At the LDA level, the (100) surface of YAlN₂ (space group Pna2₁, No. 33) (11.9 Å film) shows a calculated energy gap of 1.45 eV.

At the HSE06 level, BaIrSO (space group P2₁/m, No. 11) shows a calculated energy gap of 0.00 eV.

At the r2SCAN level, the (100) surface of BaRh2Zn2 (space group I4/mmm) (9.0 Å film) shows a calculated energy gap of 0.00 eV.

According to HISS, a 2D slab of IrSF (space group P3m1, No. 156) (4 layers) has a calculated energy gap of 1.30 eV.

According to PBEsol, the (11-20) surface of CsClF₆ (space group R-3, No. 148) (3.9 Å film) has a calculated energy gap of 3.02 eV.

At the HSE06@PBE level, the (100) surface of AlGa₂N₃ (space group Cmc2₁, No. 36) (4.7 Å film) shows a calculated energy gap of 2.69 eV. Measurements on AlGa2N3 (alloy, P63mc) find a band gap of 4.09 eV (film, photoluminescence peak).

At the evGW@r²SCAN level, Al4AsPSb2 (space group C2) shows a calculated energy gap of 1.81 eV.

At the mBEEF level, Hf₂GaN (space group R-3m, No. 166) shows a calculated energy gap of 0.00 eV.

According to r2SCAN, the (11-20) surface of CsAcS₂ (space group R3m, No. 160) (4.4 Å film) has a calculated energy gap of 3.04 eV.

According to HSE06, a (0001)-oriented slab of MnIr₂Al₄ (about 13 Å thick (on the ordered crystal's own axes), with Sn for the outermost Al) has a calculated energy gap of 0.00 eV.

At the r²SCAN+rVV10 level, Co5CuGa4 (space group P4/mmm) shows a calculated energy gap of 0.00 eV.

At the HSE06 level, the (100) surface of LaIrGeN (space group P4/nmm) (6.0 Å film) shows a calculated energy gap of 0.00 eV.

At the HSE06 level, the (10-10) surface of CaLa2Ag6 (space group P6/mmm) (14.3 Å film) shows a calculated energy gap of 0.00 eV.

According to HSE06, V₂SnO₆ (space group Cm, No. 8) has a calculated energy gap of 2.20 eV.

According to WC, the (010) surface of Sr₄Ca₃Zn₂ (space group C2/m, No. 12) (8.5 Å film) has a calculated energy gap of 0.00 eV.

According to HSEsol, the (100) surface of CaBe2Ge2-type SrPd₂Sb₂ (9.3 Å film) has a calculated energy gap of 0.00 eV. When bulk SrPd2Sb2 (CaBe2Ge2 type, P4/nmm) is measured, the band gap is 0 eV (a metal, no gap).

According to PBEsol, a (100) film of Fe2CoPdNi2 (about 11 Å thick (on the ordered crystal's own axes), with Ir for the outermost Ni) has a calculated energy gap of 0.00 eV.

According to r2SCAN, the (100) surface of BeCdSe2 (space group Pna21) (10.1 Å film) has a calculated energy gap of 2.46 eV.

According to SCAN, Hg2Mg3STe4 (space group Cm) has a calculated energy gap of 0.00 eV.

At the HSE06 level, the (001) surface of SnGe₂ (space group I4₁/amd, No. 141) (13.5 Å film, hydrogen-capped) shows a calculated energy gap of 0.83 eV.

According to r²SCAN+SOC, the (110) surface of Sr₅Au₄Ge (space group P4/mmm, No. 123) (10.6 Å film) has a calculated energy gap of 0.00 eV.

At the HSE06@PBE level, zinc-blende AlP shows a calculated energy gap of 2.30 eV. In the lab, it shows a band gap of 2.45 eV (zincblende, 298 K, indirect).

According to SCAN+rVV10, Ca₃Pd₂Au (space group P4/mmm, No. 123) has a calculated energy gap of 0.00 eV.

At the evGW0@r²SCAN level, a sheet of WSTe (space group R3m) (1 layer) shows a calculated energy gap of 2.31 eV.